First-principles data

PET-OMAD-S (machine-learned potential) predicts that HfTiO4 (space group Pmn2_1, no. 31) (+2.25% biaxial strain in the (001) plane, other dimensions held) has an E(ε) − E(0) of 15.57 meV/atom and an avg. in-plane stress (+ = tension) of 5.711 GPa.

r2SCAN gives Ag5PS4Cl2 (space group Amm2, no. 38) (+3% uniaxial strain along [001], other dimensions held) a harmonic mean of the directional hole effective masses of 1.338 m0.

PET-MAD-S 1.6 (machine-learned potential) gives cubic double perovskite Ba2BiTaO6 a cell volume per atom of 15.9 Å^3/atom.

PBE gives W7Mo (space group P-4m2) a cell volume per atom of 16.3 Å^3/atom.

PBEsol gives B2 PdIn (at 7.5 GPa) a unit-cell parameter a of 3.198 Å, a calculated density of 11.24 g/cm³, a mean nearest-neighbour distance of 2.769 Å, a smallest first-neighbour distance of indium of 2.769 Å, a maximum first-shell bond length around indium of 2.769 Å and a volume change of -4.667 %. When PdIn (B2, Pm-3m) at ambient pressure is measured, a = 3.249 Å.

rSCAN gives InSc2GaN4 (space group I-4m2, no. 119) a cell volume per atom of 11.3 Å^3/atom.

PBE predicts that HfTiGe2Si2 (space group F222, no. 22) (+1.6% biaxial strain in the (010) plane) has a unit-cell parameter a of 5.128 Å, a b of 8.612 Å, a lattice parameter c of 9.054 Å, a calculated density of 7.106 g/cm³, a mean nearest-neighbour distance of 2.688 Å and a smallest first-neighbour distance of titanium of 2.709 Å.

optB88-vdW predicts that ZrSnSe4 (space group P2/m, no. 10) has an enthalpy of formation of -0.80 eV atom⁻¹.

r2SCAN predicts that Ta3MoS5Se3 (space group Cm, no. 8) (remark: doubtful) has a N(E) within ~0.4 eV of EF of 0.516 states/eV per atom.

PBE+D3(BJ) predicts that Sb2Se2Te (space group R-3m, no. 166) (-1% biaxial strain in the (0001) plane) has a cell volume per atom of 27.6 Å^3/atom. Experimentally, unstrained Sb2Se2Te (R3m) has a volume of 28.79 Å³/atom (diffraction).

r2SCAN gives In2AlP2Sb (space group I-4m2, no. 119) (+1.5% biaxial strain in the (001) plane, other dimensions held) (remark: without LO-TO splitting) a highest Γ-point phonon frequency of 366 cm-1.

PBEsol gives Li3Pb (space group Fm-3m, no. 225) a calculated density of 5.242 g/cm³, a mean nearest-neighbour distance of 2.863 Å, a unit-cell parameter a of 6.611 Å and an average of the 8 shortest interatomic distances from the Pb site of 2.863 Å. Experiment gives Li3Pb (Fm-3m) a density of 5.06 g/cm³ (β-Li3Bi type, X-ray density, X-ray diffraction) and a = 6.687 Å (β-Li3Bi type, X-ray diffraction).

PBEsol predicts that W3NbGeSi7 (space group I4mm, no. 107) has an enthalpy of formation of -0.42 eV atom⁻¹.

PBEsol gives MnSe (space group R-3m, no. 166) (-1% biaxial strain in the (11-20) plane) (remark: doubtful: the gap is so narrow that the bands may be inverted) a harmonic mean of the directional hole effective masses of 0.170 m0.

SevenNet-l3i5 (machine-learned potential) gives BP (space group Fm-3m) a cell volume per atom of 10.7 Å^3/atom. Experimentally, BP (F-43m) has a volume of 11.77 Å³/atom (diffraction).

PET-MAD-S 1.6 (machine-learned potential) gives ZrMoN2 (space group P-3m1, no. 164) a second-order elastic constant C44 of 201.2 GPa.

r2SCAN gives HfMoN2 (space group P-6m2, no. 187) (at 10 GPa) a unit-cell parameter a of 2.915 Å, a lattice parameter c of 5.749 Å, a calculated density of 11.87 g/cm³, a mean nearest-neighbour distance of 2.181 Å, a smallest first-neighbour distance of hafnium of 2.281 Å and a maximum first-shell bond length around hafnium of 2.281 Å.

PBEsol predicts that tetragonal BaTiO3 (space group P4mm) (+3% biaxial strain in the (100) plane) (remark: doubtful) has a harmonic mean of the directional hole effective masses of 1.229 m0.

LAK gives TaWTe4 (space group P-6m2, no. 187) a N(E) within ~0.2 eV of EF of 0.456 states/eV per atom.

r2SCAN+D3(BJ)-ATM+SOC predicts that wurtzite AlSb (space group P6_3mc, no. 186) has a second-order elastic constant C33 of 121.8 GPa and a second-order elastic constant C44 of 25.64 GPa.

MACE-MPA-0 (machine-learned potential) predicts that Hf2ZrVN4 (space group Pmm2, no. 25) has an enthalpy of formation of -1.59 eV atom⁻¹.

GFN1-xTB (tight binding) predicts that WMoS3Se (space group P3m1) (+0.8% biaxial strain in the (0001) plane) (remark: doubtful: the gap is so narrow that the bands may be crossed or inverted) has a theoretical smallest direct gap of 0.176 eV.

LDA predicts that TaWO5 (space group Pmma, no. 51) has a N(E) within ~0.4 eV of EF of 0.259 states/eV per atom.

optB88-vdW predicts that CaTi4O8 (space group R-3m) (remark: doubtful: it includes the strain energy of another functional's geometry) has an enthalpy of formation of -3.26 eV atom⁻¹.

LDA gives TiPtS4 (space group P2/m, no. 10) a theoretical Eg of 0.30 eV.

PET-MAD-S 1.6 (machine-learned potential) predicts that SnSi4C5 (space group R3m, no. 160) (remark: without LO-TO splitting) has a highest Γ-point phonon frequency of 931 cm-1.

PBE predicts that a two-dimensional (2D) nanosheet of SnMoTe4 has a WF of 4.82 eV.

PET-OMat-S (machine-learned potential) predicts that BAl2As2Sb (space group P3m1, no. 156) has a cell volume per atom of 22.4 Å^3/atom.

PBE predicts that BaMgSe2 (space group R-3m) has an enthalpy of formation of -1.54 eV atom⁻¹.

LDA gives NaBiO3 (space group R3c, no. 161) a second-order elastic constant C33 of 140.8 GPa, a second-order elastic constant C44 of 61.68 GPa, a Poisson's ratio (Hill) of 0.277, a polycrystalline longitudinal sound velocity of 4.965 km s⁻¹, a transverse wave speed cT in a polycrystalline solid of 2.756 km s⁻¹ and a θD^el of 387.2 K.

PBEsol predicts that CsAu (space group Pm-3m, no. 221) has a harmonic mean of the directional hole effective masses of 0.142 m0.

PBE gives Co2Pd5Zn2Ga (space group C2/m, no. 12) a cell volume per atom of 14.2 Å^3/atom.